First-principles data

LiBiO3 (R-3c), +2% biaxial strain in the (0001) plane, other dimensions held by DFT (PBE) → calculated lowest direct bandgap 0.506 eV [experiment: unstrained LiBiO3 (Pccn): optical gap = 1.63 eV (diffuse reflectance)]
Sr2AlTaS6 (C2/m) by r2SCAN meta-GGA → calculated lowest direct bandgap 0.953 eV
Sn6S3SeTe2 (C2/m) by HSE06 hybrid DFT → calculated bandgap 0.00 eV
Cu3In5Sn3Sb (Amm2), +1.6% uniaxial strain along [010] by DFT (PBEsol) → DOS within ~0.4 eV of EF 0.414 states/eV per atom, energy difference ΔE with respect to the unstrained lattice 0.525 meV/atom, longitudinal stress in uniaxial tension (+) or compression (−) 0.503 GPa
MnFe2Pt4Ni5 (Pmm2), -1% biaxial strain in the (100) plane by DFT-LDA → V/N 12.0 Å³/atom
AgAu2N (P4/mmm) by DFT (PBEsol) → V/N 19.1 Å³/atom
As (Pm-3m) by DFT (PBEsol) (remark: doubtful) → Fermi-surface average of vF 15.79 10⁵ m/s
lutetium chromite (Pnma), at 9 GPa by LDA+U (remark: not the ground state) → total magnetic moment per atom 0.60 μB per atom
InGaS2, two-dimensional crystal, -1% biaxial strain in its plane by r2SCAN meta-GGA → average electron effective mass 0.24 mₑ
NbWS4, sheet, +3% biaxial strain in its plane by GFN1-xTB (tight binding) → calculated bandgap 0.00 eV
BaPbAl4Te8 (P422) by DFT (PBEsol) (remark: doubtful: it includes the strain energy of another functional's geometry) → E_f -0.61 eV per atom
AsBNP (P3m1) by PET-OMat-S (machine-learned potential) (remark: doubtful: the cell is unstable against strain in DFT) → elastic modulus C11 120.5 GPa, elastic modulus C12 24.36 GPa, elastic modulus C13 30.84 GPa, elastic modulus C33 61.43 GPa, elastic modulus C44 -11.79 GPa
Li2PbNAs (P4/mmm), +0.5% biaxial strain in the (001) plane by MACE-MPA-0 (machine-learned potential) → V/N 16.4 Å³/atom
Sr2ZrSnO6 (P4/m), +1% biaxial strain in the (110) plane by PET-OMat-S (machine-learned potential) → energy difference ΔE with respect to the unstrained lattice 2.707 meV/atom, mean biaxial stress (tension positive) 3.049 GPa
SbGa3O6 (R3) by SevenNet-l3i5+D3(BJ) (machine-learned potential) → V/N 11.0 Å³/atom
Zr5Al2C3 (R-3m), +1% biaxial strain in the (0001) plane by DFT (PBEsol) → strain along the (0001) plane normal -0.564 %
Li3Mn4CoO8 (C2/m) by PBE+U → total magnetic moment per atom 0.25 μB per atom
beta-cobalt by DFT (PBEsol) → Debye temperature derived from elastic moduli 544.9 K [experiment: Debye temperature = 410 K (cubic)]
Mo4S3Te5 (Cm), -0.75% uniaxial strain along [100] by HSE06@PBE → calculated lowest direct bandgap 0.673 eV
Mg2MnSe3 (C2/m), +2% biaxial strain in the (100) plane by PET-OMat-S (machine-learned potential) → V/N 21.3 Å³/atom
TiWAl2Ni2 (Imm2) by RPBE → DOS within ~0.2 eV of EF 0.966 states/eV per atom
alpha-gallium(III) oxide, +1.5% uniaxial strain along [1-100] by DFT (PBE) → average electron effective mass 0.23 mₑ [experiment: Ga2O3 (alpha (corundum, rhombohedral), R-3c): electron mass = 0.297 m_e (film, in the basal plane, infrared ellipsometry)]
Nd2NiO4 (I4/mmm) by r2SCAN meta-GGA (remark: not the ground state; doubtful) → DOS within ~0.2 eV of EF 0.274 states/eV per atom, degree of spin polarisation around EF 100 %
Pb4GeSn3 (P2) by r2SCAN meta-GGA → unit cell dimension a 6.624 Å, b-axis length 6.656 Å, lattice parameter c 6.684 Å, density 7.085 g/cm3, average nearest-neighbor distance 2.806 Å, β (conventional cell) 90.22 °
indium(III) sulfide (R-3m) by DFT-LDA → calculated lowest direct bandgap 0.782 eV [experiment: In2S3 (β, I41/amd): smallest direct gap = 2.03 eV (300 K, optical)]
wurtzite indium(III) antimonide, +1% biaxial strain in the (0001) plane by r2SCAN meta-GGA (remark: without LO-TO splitting) → highest phonon wavenumber at q = 0 (without LO–TO splitting) 171 cm⁻¹ [experiment: unstrained InSb (zinc blende, F-43m): highest zone-centre phonon = 180 cm⁻¹ (Raman spectroscopy)]
Sc4Os2InAl (Pmmm) by LAK (remark: doubtful: it includes the strain energy of another functional's geometry) → E_f -0.59 eV per atom
orthorhombic nickel germanide (Pnma), +1.6% uniaxial strain along [100] by DFT (PBEsol) → unit cell dimension a 5.415 Å, b-axis length 3.399 Å, lattice parameter c 5.729 Å, density 8.274 g/cm3, average nearest-neighbor distance 2.330 Å, shortest Ge–neighbor distance in the first coordination shell 2.330 Å [experiment: NiGe (Pnma): a = 5.4, b = 3.45, c = 5.85 Å (powder, X-ray diffraction, on the paper's own axes)]
CoZnOS (P3m1), -1.2% biaxial strain in the (0001) plane by DFT (PBEsol) → total magnetic moment per atom 0.73 μB per atom
LiPdGaF6 (P-31c), -1% biaxial strain in the (0001) plane by DFT (PBEsol) → DOS within ~0.4 eV of EF 0.556 states/eV per atom, energy difference ΔE with respect to the unstrained lattice 1.015 meV/atom, mean biaxial stress (tension positive) -1.108 GPa
ZrW2TiSi4 (Pmm2), +1% biaxial strain in the (100) plane, other dimensions held by r2SCAN meta-GGA → DOS within ~0.2 eV of EF 0.389 states/eV per atom
ZrWS3Se (P3m1) by rev-vdW-DF2 → density 6.055 g/cm3, average nearest-neighbor distance 2.518 Å, unit cell dimension a 3.390 Å, lattice parameter c 12.41 Å, mean distance between the zirconium site and the 6 closest atoms 2.542 Å